Crystal & Space group & Case & Functional & V/N [Å^3/atom] & measured \\
\hline
La₄Ni₃Ir & Pmm2, No. 25 & - & r2SCAN meta-GGA & 23 & - \\
WRh & Pmma & - & r2SCAN meta-GGA & 15 & - \\
Co(C₅H₃ON₄)(N₃)·H₂O & P2₁/c, No. 14 & - & r2SCAN+rVV10 & 10 & volume = 10.47 Å³/atom (293 K, diffraction) \\
AuIn16Ge16Te47 & Cm & - & r2SCAN+rVV10 & 32 & - \\
SrIn₂Se₄ & Fddd, No. 70 & - & r2SCAN+rVV10 & 29 & - \\
Zn2TeS & Cm & - & r2SCAN meta-GGA & 24 & - \\
Sc₁₆W₁₆PN₄₇ & P1, No. 1 & - & r2SCANh & 12 & - \\
YWB₄ & Pbam, No. 55 & no spin & r2SCAN+rVV10 & 11 & - \\
AgCuCdSiS₄ & I4̄, No. 82 & - & r2SCAN meta-GGA & 21 & - \\
Pt₆Cu₅As & Immm, No. 71 & - & r2SCAN meta-GGA & 14 & - \\
Mg₂ZnS₃ & Cmc2₁, No. 36 & - & r2SCAN meta-GGA & 22 & - \\
Bi₃SbTe₆ & Cm, No. 8 & - & r2SCAN+D4 & 35 & - \\
YIn23Al8P32 & P-42m & - & r2SCANh & 24 & - \\
NbMnB3 & Cmcm & - & r2SCAN meta-GGA & 9 & - \\
PrBeN & Cmcm, No. 63 & - & r2SCAN+rVV10 & 16 & - \\
Mg16Cd7GeTe8Se16 & Pm & - & HSEsol & 29 & - \\
BaEr2NiO5 & Immm & - & r2SCAN+U & 13 & volume = 13.44 Å³/atom (diffraction) \\
Nb₂Te₂Se & P2₁/m, No. 11 & - & r2SCAN+rVV10 & 26 & - \\
Cu₁₂RhO₄(PO₄)₃ & P1, No. 1 & - & r2SCAN meta-GGA & 11 & - \\
AgMnBr₄ & P2₁/c, No. 14 & - & r2SCAN+rVV10 & 26 & - \\
CrTi₇(CO₃)₁₆ & P1̄, No. 2 & - & r2SCAN meta-GGA & 11 & - \\
Ta4Nb7AsO28F4 & Cmm2 & - & HSE06 hybrid DFT & 12 & - \\
PbMg₁₇Zn₁₈Se₁₈S₁₈ & P3m1, No. 156 & - & HSEsol & 23 & - \\
Au2Sn3 & P63/mmc & - & r2SCAN+rVV10 & 24 & - \\